DFT results

[DFT-PBEsol] BaTi2Sb2S [P4/mmm, tetragonal], uniaxial strain ε = +0.8% along [001]: average volume per atom = 23.8 A^3/atom
[DFT-r2SCAN] PbI2, two-dimensional (2D) nanosheet: length of lattice vector a = 4.624 angstrom, ⟨dNN⟩ = 3.256 angstrom, height difference Δz between the highest and lowest atoms = 3.726 angstrom
[B3LYP] SrSc2HfO6 [Imm2, orthorhombic]: calculated minimum direct band gap = 5.909 eV
[DFT-PBE] Pb2ZrTiO6 [Amm2, orthorhombic] (remark: doubtful): conduction-band effective mass = 0.52 m0
[MACE-MPA-0 (machine-learned potential)] lonsdaleite (C) [P63/mmc, hexagonal], (0001) biaxial strain, ε = +1%: average volume per atom = 5.9 A^3/atom [measured: unstrained C (P63/mmc): volume = 5.56 Å³/atom (diffraction)]
[r²SCAN+rVV10] GeHf3O8 [C2, monoclinic]: conduction-band effective mass = 0.68 m0
[PET-OMat-S (machine-learned potential)] Y2PdInSn4 [P4/mmm, tetragonal]: average volume per atom = 24.1 A^3/atom
[DFT-PBE] Co2PtPd [Pmmm], spins alternating (110) planes: average volume per atom = 13.4 A^3/atom
[DFT-PBE] θ-Al2O3, (001) biaxial strain, ε = -1%: conduction-band effective mass = 0.38 m0
[DFT-PBE] GeSi3 [Fmm2], +2% biaxial strain in the (100) plane: length of lattice vector a = 3.882 angstrom, length of lattice vector b = 9.723 angstrom, c lattice constant = 9.841 angstrom, crystallographic density Dx = 2.805 g cm⁻³, ⟨dNN⟩ = 2.403 angstrom, shortest bond length from Ge to its first coordination sphere = 2.427 angstrom
[revPBE] CoPtNi2 [Pmmm, orthorhombic]: calculated band gap = 0.00 eV
[PW91] CoCu3Al5 [P2/m, monoclinic], pressurized to 6 GPa (remark: doubtful): highest spin magnetic moment among all atomic sites = 0.000 μ_B
[DFT-PBE] Al2Cu [P-3m1, trigonal], uniaxial strain ε = +1% along [1-100]: average DOS within approximately ±0.2 eV of the Fermi level = 0.242 states/eV per atom, average band velocity magnitude at EF = 10.02 10⁵ m/s
[HSE06@PBE] As2Sb2S3Te3 [Cm, monoclinic] (remark: doubtful: the step to a band edge, which was taken from another method's bands, may not hold here): calculated band gap = 0.29 eV
[DFT-r2SCAN] Pb2SSe, sheet, +2% uniaxial strain in its plane, at right angles to a shortest lattice vector, other dimensions held: calculated band gap = 1.89 eV
[optB88-vdW] In5GaAs6 [P-4m2, tetragonal]: calculated band gap = 0.00 eV
[GFN1-xTB (tight binding)] Si5CGe4 [R3m, rhombohedral], uniaxial strain ε = +1% along [1-100]: average DOS within approximately ±0.2 eV of the Fermi level = 0.050 states/eV per atom
[MACE-MPA-0 (machine-learned potential)] Mg3Zn5O8 [Cm, monoclinic]: average volume per atom = 12.9 A^3/atom
[WC] AgAuPdSn [Pm, monoclinic] (remark: doubtful: it includes the strain energy of another functional's geometry): E_f = -0.23 eV/atom
[optB88-vdW] HfZr3Si4 [Pmmn, orthorhombic], lattice parameters set to HfTi3Si4 values: average DOS within approximately ±0.4 eV of the Fermi level = 0.423 states/eV per atom
[MACE-MPA-0 (machine-learned potential)] Mg4GeHfO8 [P3m1, trigonal]: bulk elastic modulus = 100 GPa
[DFT-PBE] K2TaNbO6 [P4mm, tetragonal], (001) biaxial strain, ε = -1.6% (remark: doubtful): conduction-band effective mass = 0.43 m0
[DFT (LDA)] 21R-SiC, (11-20) biaxial strain, ε = +0.5%: length of lattice vector a = 3.077 angstrom, c lattice constant = 52.93 angstrom, crystallographic density Dx = 3.232 g cm⁻³, ⟨dNN⟩ = 1.881 angstrom, shortest bond length from Si to its first coordination sphere = 1.880 angstrom, longest Si–neighbour distance in the first coordination sphere = 1.894 angstrom [measured: unstrained SiC (21R (ccchcch stacking), R3m): a = 3.073, c = 52.78 Å (hexagonal axes); unstrained SiC (6H, P63mc): density = 3.21 g/cm³]
[DFT-PBE] NaY2ScS4 [C2/m, monoclinic]: shortest bond length from Na to its first coordination sphere = 2.755 angstrom, longest Na–neighbour distance in the first coordination sphere = 2.788 angstrom